First-principles data

Fe8Al3 (R-3m), wavelength: 633, thickness: 10
functional: DFT-r2SCAN
least plasma energy over polarisations: 5.25 eV
ratio of the second-greatest to the greatest of the three principal plasma energies: 1
reflectance at 633 nm: 58 %
plasmonic quality −ε1/ε2 at 633 nm: 0.21
lightness L*: 80
redness a*: -2

Sr3Ga2O6 (R-3)
functional: DFT-HSE06
calculated least direct gap: 4.47 eV
density: 4.63 g/cm³
energy above competing phases: 45 meV/atom

chalcopyrite BeSiAs2
functional: DFT-r2SCAN
energy of formation: -0.3 eV per atom

(100)-oriented Pb2In3Br7 surface (Cmc21)
functional: DFT-r2SCAN
remark: perhaps lowered by a distortion
surface energy: 0.1 J/m²

Au3In (Pmmn)
functional: DFT-PBEsol
energy of formation: -0.1 eV per atom

(011)-oriented monoclinic PbSeO4 surface
functional: DFT-r2SCAN
surface energy: 0.3 J/m²

zinc-blende GaN (F-43m)
functional: r2SCAN+rVV10
net moment: 0.0 μB per atom

Sr2ZnSi3 (Fmmm)
functional: linear response in r2SCAN
electron-phonon coupling λ: 0.86

LiZnPS4 (I-4)
functional: strained cells' stresses (r2SCAN+rVV10)
longitudinal modulus, as AMSET was given it: 58 GPa

Gd2HfO5 (Cmcm)
functional: DFT-HSE06
calculated least direct gap: 5.59 eV

(041)-oriented W3B surface (Cmcm)
functional: DFT-r2SCAN
work function: 4.5 eV

CaIn5O8 (F-43m)
functional: r2SCAN, from the Fermi surface
mean plasma frequency: 2.66 eV

ordered Ga0.875Al0.125As (F-43m)
functional: perturbation theory (r2SCAN)
electronic permittivity, as AMSET was given it: 11.1

GaAl2P3 (P3m1)
functional: DFT-r2SCAN
net moment: 0.0 μB per atom

AlSiS (R-3m)
functional: first-order quasi-harmonic phonons in HSE06+D3 (with r2SCAN's k-mesh correction)
remark: relaxed again to a c axis 9% shorter than its try's
thermal expansion along b at 300 K by HSE06: 3.6 10⁻⁶/K
thermal expansion along c at 300 K by HSE06: 6.2 10⁻⁶/K

Y2Ni2Al (Immm)
functional: DFT-r2SCAN
density: 5.73 g/cm³
energy above competing phases: -11 meV/atom
cohesive energy: 4.75 eV/atom
states at Fermi level: 0.58 per eV per atom

ordered Mg0.75Cd0.25S (Pmn21), temperature: 300
functional: DFT-r2SCAN
lattice thermal conductivity along c at 300 K by the Boltzmann equation in r2SCAN: 9.47 W/(m K)

chalcopyrite AgGaSe2
functional: an independent-particle absorption spectrum (r2SCAN, shifted to HSE06's gap)
limiting solar efficiency of a film 50 nm thick: 11.6 %
calculated height of the onset of absorption above the band gap: 0.14 eV

Mg2CdWO6 (R3)
functional: DFT-r2SCAN
energy of formation: -2.4 eV per atom

La2MgNiO6 (C2/m)
functional: r2SCAN+U
volume: 11 Å³ per atom

Bi24Nb2O41 (P222)
functional: DFT-PBEsol
largest coupling of a shear thickness vibration: 2.3 %
largest transverse coefficient e31,f of a clamped film: 0.70 C/m²
largest harvesting figure e31,f²/ε: 1.4 GPa

TcFe6Ge (Cmmm), (011) surface
functional: DFT-r2SCAN
surface energy: 2.2 J/m²

Bi2ZnB2O7 (Pba2)
functional: DFT-r2SCAN
volume: 12 Å³ per atom
experiment: volume 12.13 Å³/atom (293 K, diffraction)

InGeTe3 (R-3), wavelength: 980, thickness: 1500, diameter: 20, bias: 2, gap: HSE06, bands: hse06, hole mobility: 45
functional: a photodiode's simulation (drift-diffusion from r2SCAN+rVV10 and HSE06, with an input set by hand)
remark: with an input set by hand
photodiode bandwidth: 5.74 GHz
quantum efficiency at 980 nm: 84 %
bandwidth-efficiency product: 4.83 GHz
saturation current density: 1310.4 A/cm²